First-principles data

crystal, space group, system, method, calculated lowest direct band-gap energy E_dir [eV], experiment
rock-salt YN, Fm-3m, "(001) surface, 7.4 Å film", HSE06@PBE, 1.475, "bulk YN (Fm-3m): smallest direct gap 1.45 eV (powder, optical absorption edge)"
rock-salt LaAs, "Fm-3m, #225", "(001)-oriented surface, 9.3 Å slab", PBE+SOC, 0.167, -
Ta2O5, Cmmm, -, PBE+rVV10L, 2.778, "Ta2O5 (Amm2): band gap 4.0 eV (powder, diffuse reflectance)"
rock-salt KCl, -, "(110)-oriented surface, 11.3 Å slab", GGA-PBE, 4.299, "bulk KCl (rocksalt, Fm-3m): band gap 8.4 eV"